Formula; Symmetry; lab value; Theory; Atomic volume [Å³/atom]
L10 NiFe; P4/mmm; volume 11.49 Å³/atom (diffraction); CHGNet 0.3.0 (machine-learned potential); 11.2
AgSn4; P-6m2; -; DFT (PBEsol); 24.3
K5AuPAs; P63mc; -; DFT (LDA); 30.8
Nb5S4; I4/m; -; GFN1-xTB (tight binding); 17.5